First-principles data

formula & symmetry & case & functional & remark & result & lab value \\
\hline
CuF2 & Pbca & -1% uniaxial strain along [100] & LDA+U & - & atomic volume 10 Å³/atom & unstrained CuF2 (P21/c): volume 11.57 Å³/atom (diffraction) \\
K$_{2}$TaNbO$_{6}$ & R3m, #160 & - & HSE06@PBE & - & calculated band gap 3.9 eV & KTa0.5Nb0.5O3 (alloy): band gap 3.6 eV \\
ordered Ga$_{0.5}$Al$_{0.5}$Sb & P3m1, #156 & - & PET-OMAD-S (machine-learned potential) & without LO-TO splitting & highest Γ-point phonon frequency 310 cm⁻¹ & - \\
Ge$_{2}$SbAsTe$_{5}$ & P3m1, #156 & - & optB88-vdW & - & formation enthalpy -0.1 eV per atom & - \\
AlGaO$_{3}$ & R3c, #161 & (11-20)-plane biaxial strain: +2% & GW (G₀W₀@PBE) & - & calculated E$_{g}$^dir 5.841 eV & AlGaO3 (alloy, R-3c): band gap 6.45 eV (film, XPS energy-loss onset) \\
NaFeSn$_{2}$F$_{11}$ & C2/m, #12 & - & PBE+U & - & magnetization M 0.3 μB per atom & - \\
stephanite (Ag$_{5}$SbS$_{4}$) & - & +2% biaxial strain in (010), no Poisson relaxation & DFT-PBEsol & - & mean NN distance 2.482 Å; shortest bond length from S to its first coordination sphere 2.458 Å; maximum first-shell bond length around sulfur 3.007 Å & - \\
Zn$_{7}$Se$_{2}$Te$_{5}$ & R3m, #160 & - & r2SCAN0 & - & calculated E$_{g}$^dir 2.371 eV & - \\
ordered Cd$_{0.5}$Zn$_{0.5}$O & P3m1, #156 & - & DFT-PBE & - & atomic volume 15 Å³/atom & - \\
Pb$_{2}$ZrTiO$_{6}$ (lead zirconate titanate 50/50) & P4/mmm, #123 & - & DFT-r2SCAN & doubtful & m$_{e}$* 0.82 m0 & - \\
ordered GaSe$_{0.875}$S$_{0.125}$ & P3m1, #156 & - & DFT (LDA) & - & atomic volume 23 Å³/atom & - \\
Li$_{6}$S$_{2}$HI & C2, #5 & (001)-plane biaxial strain: -1.5% & HSE06@PBE & - & calculated band gap 4.0 eV & - \\
Cu$_{2}$InAlO$_{4}$ & P-3m1, #164 & - & RPBE & - & atomic volume 13 Å³/atom & - \\
A15 V$_{3}$Ge & - & - & DFT (LDA) & - & DOS near E$_{F}$ (about ±0.2 eV) 1.544 states/eV per atom & - \\
In$_{10}$GaSn & C2, #5 & - & MACE-MPA-0 (machine-learned potential) & without LO-TO splitting & highest Γ-point phonon frequency 108 cm⁻¹ & - \\
InBP$_{2}$ & P-4m2, #115 & (001)-plane biaxial strain: +4.5% & WC & - & DOS near E$_{F}$ (about ±0.2 eV) 0.079 states/eV per atom & - \\